Calculated properties

- orthorhombic dicalcium ferrite in Cmc2₁: r2SCAN+U V/N 12 Å³/atom [experimental value: Ca2Fe2O5 (Pnma): volume 12.40 Å³/atom (diffraction)]
- alpha-strontium metatantalate, (201) surface plane, against: InP: band alignment (HSE06, as a correction to r2SCAN) ΔEc relative to InP (HSE06) 1.86 eV, hole barrier height Φh from InP (HSE06) 1.64 eV, HSE06 barrier min(Φe, Φh) for injection from InP at the most stable surface 1.64 eV
- triclinic ZnNiB₂O₅ in P-1: DFT-PBEsol max. atomic moment 1.56 Bohr magnetons, magnetization 0.00 T, energy gain of the FM state over the most stable alternative spin configuration -2 meV per magnetic atom
- hexagonal Ca₆RuPd₂ in P-62m, (11-20) surface plane: DFT-r2SCAN surface energy 0.6 J m⁻²
- tetragonal Mn₃Al in I4/mmm: DFT-r2SCAN bulk modulus B0 100 GPa
- orthorhombic SrGdCuSe₃ in Pnma: r2SCAN+rVV10 ΔHf -1.8 eV per atom
- MnGa4 in Im-3m, (110) surface: DFT-r2SCAN Ead (intact H₂O, r2SCAN) -0.35 eV
- tetragonal ZnPtSe₂ in P4₂/mmc: r2SCAN+rVV10 bulk modulus B0 89 GPa
- LiBa2IrO6 in Fm-3m, neutral O vacancy: DFT-r2SCAN M_tot(with vacancy) − M_tot(pristine) 0.43 Bohr magnetons
- tetragonal LiMgCuAl in I-4m2, (100) surface plane: DFT-r2SCAN work function Φ 3.6 eV
- orthorhombic aluminum vanadate in Cmcm: r2SCAN+rVV10 G 77 GPa, tensile modulus 190 GPa
- rhombohedral bismuth sulfate in R-3: DFT-r2SCAN net magnetization 0.0 μB per atom